PET-MAD-S 1.6 (machine-learned potential) predicts that B2 TiPt (at p = 9 GPa) has a cell volume per atom of 15.1 Å^3/atom. When TiPt (Pm-3m) at ambient pressure is measured, the volume is 16.26 Å³/atom (diffraction).